## Cu₂FeO₃ [Cmc2₁]
r²SCAN results
V/N: 11.5 Å³ per atom

## CrFeNi₂ [I4/mmm]
r²SCAN results
ΔH_f: -0.01 eV atom⁻¹

## Ta4B2O13 [C2]
GGA-PBE results
net magnetic moment μ: 0.00 μB per atom

## YNiSi₃ [Cmmm]
r²SCAN results
bulk modulus: 128 GPa

## CdSc₂S₄ [Fd3̄m]
r²SCAN+rVV10 results
net magnetic moment μ: 0.00 μB per atom

## Rb₂AgInCl₆ double perovskite
derived from HSE06 under pressure (with r²SCAN+rVV10's cells and pressures) results
absolute value of dE_g/d ln V in HSE06: 1.24 eV

## K₂Al₂As₂O₇ [R3̄m]
r²SCAN+rVV10 results
V/N: 16.4 Å³ per atom

## KYBe₄N₄ [I4/mcm]
r²SCAN+rVV10 results
shear modulus G: 59 GPa
elastic modulus (E): 148 GPa

## C₃N₃Cl₃ [C2/c]
r²SCAN+D4 results
net magnetic moment μ: 0.00 μB per atom

## SrMgP₂Se₆ [P2₁]
r²SCAN+rVV10 results
V/N: 24.9 Å³ per atom

## SrNiF₆ [R3̄m]
DD-r²SCANH with spin-orbit coupling results
theoretical band gap: 5.95 eV

## rutile-type SiO₂
G0W0@r²SCAN results
minimum over k of E_c(k) − E_v(k) in r2SCAN-based G0W0: 9.14 eV
smallest vertical gap minus band gap by single-shot GW on r2SCAN orbitals: 0.00 eV
experiment: optical gap 8.75 eV (single crystal, 290 K, optical absorption threshold)

## K₂TlCl₃ [Cmcm]
DD-RSH-CAM with spin-orbit coupling results
theoretical energy by which the lowest direct gap exceeds the band gap with the DD-RSH-CAM functional: 0.00 eV

## RbCrS2 [R-3m]
r²SCAN+rVV10 results
V/N: 21.3 Å³ per atom

## Cs₂FeCl₆ [Fm3̄m]
r²SCAN+U+rVV10 results
net magnetic moment μ: 0.44 μB per atom

## Ba₃Bi₂TeO₉ [P3̄c1]
r²SCAN results
optical dielectric constant calculated with r2SCAN: 5.02

## MnZrO₃ [R3c]
r²SCAN+U+rVV10 results
net magnetic moment μ: 0.00 μB per atom

## CrNiAs [P6̄2m]
GGA-PBE results
bulk modulus: 129 GPa

## Mg₄SiN₄ [P4̄3m]
r²SCAN results
mass density: 2.95 g/cm3
signed distance to the hull of all other phases (positive above): 677 meV/atom
energy of cohesion: 3.85 eV atom⁻¹

## YFe(BO₃)₂ [R32]
a learned potential results
ΔE (lowest other structure found in a search minus this crystal, both relaxed by MLIP only): -17 meV/atom

## NbReOs₂ [Cmcm]
r²SCAN results
mass density: 18.08 g/cm3
energy of cohesion: 7.58 eV atom⁻¹
DOS at the Fermi level: 1.03 per eV per atom

## Ac₂NiMnO₆ [R3̄]
r²SCAN+U results
mass density: 9.07 g/cm3
signed distance to the hull of all other phases (positive above): -48 meV/atom

## ScVB₄ [Cmmm]
r²SCAN results
mass density: 4.20 g/cm3
signed distance to the hull of all other phases (positive above): 82 meV/atom
energy of cohesion: 6.38 eV atom⁻¹
DOS at the Fermi level: 0.13 per eV per atom

## Fe12As5 [R32]
r²SCAN results
V/N: 13.0 Å³ per atom
experiment: Fe12As5 (R3): volume 12.74 Å³/atom (diffraction)

## NiMnO₂(OH)₂ [P2₁/c]
r²SCAN+rVV10 results
V/N: 7.5 Å³ per atom

## MnFeF₅ [C2/c], transition: Curie
r²SCAN+U fit to orders results
Curie–Weiss temperature Θ_CW from exchange parameters fitted to magnetic orderings: -446 K

## BaAgAs [P6̄m2]
r²SCAN results
mass density: 6.33 g/cm3
signed distance to the hull of all other phases (positive above): 25 meV/atom
energy of cohesion: 3.51 eV atom⁻¹

## Cs₇Fe₄Te₈ [R3m]
r²SCAN+rVV10 results
theoretical band gap: 0.83 eV

## Li₂CuO₂ [Immm]
r²SCAN+rVV10 results
site magnetic moment (max.): 0.63 Bohr magnetons
magnetic polarization J: 0.00 T
E(lowest non-FM order) − E(FM): -4 meV per magnetic atom
experiment: ordered moment 0.92 μB (for Cu, very low temperature), saturation moment per atom 0.198 μB (single crystal, in a saturating field, 1.45 K, pulsed-field magnetization to 60 T)

## Na2CdS2 [Pbcn]
r²SCAN results
net magnetic moment μ: 0.00 μB per atom

## TlAuI₂ [I4̄2m]
HSE results
theoretical direct gap E_g^dir: 2.04 eV

## ZnHfO₃ [R3̄]
HSE results
V/N: 11.6 Å³ per atom